Computed values

formula  symmetry  case  experiment  method  remark  result
NbF5  I4/m  -  NbF5 (monoclinic, C2/m): formation enthalpy -1813 kJ/mol, or -3.132 eV/atom (298 K)  PET-MAD-S 1.6 (machine-learned potential)  doubtful: it includes the strain energy of another functional's geometry  heat of formation -3.27 eV per atom
TaNbP2  Imm2  -1.2% biaxial strain in the (010) plane  -  DFT-PBE  without LO-TO splitting  highest-frequency Γ mode without LO–TO splitting 398 1/cm
Cd2TiSnO6  R3  +2% biaxial strain in the (0001) plane  -  GLLB-SC  -  electron effective mass 0.38 m_0
Sn2BiTaO6  R-3  on the lattice of Pb2BiTaO6  -  DFT-r2SCAN  -  theoretical E<sub>gap</sub> 2.46 eV
rhombohedral K<sub>2</sub>ClBr  R-3m, #166  [11-20] axis strained uniaxially by +3%  -  vdW-DF-cx  -  mean atomic volume 34.1 Å³ per atom
CoNiSi4  P4/mmm  at 6 GPa  -  GFN1-xTB (tight binding)  -  wavenumber of the lowest-lying optical phonon at the Brillouin zone centre (negative if imaginary) 30.66 1/cm
triclinic HFeO<sub>2</sub>  P-1, #2  under an applied pressure of 6 GPa  HFeO2 (Pnma) at ambient pressure: ordered moment 4.45 μB (powder, for Fe, neutron diffraction)  DFT-PBEsol  -  direction-averaged hole mass m<sub>h</sub> (harmonic mean) 1.119 m_0; highest spin magnetic moment among all atomic sites 3.565 Bohr magnetons
monoclinic ReMoS<sub>4</sub>  C2/m, #12  -  -  r2SCAN+D3(BJ)  -  minimum first-shell distance around S 2.363 angstrom; longest S bond length in the first coordination shell 2.447 angstrom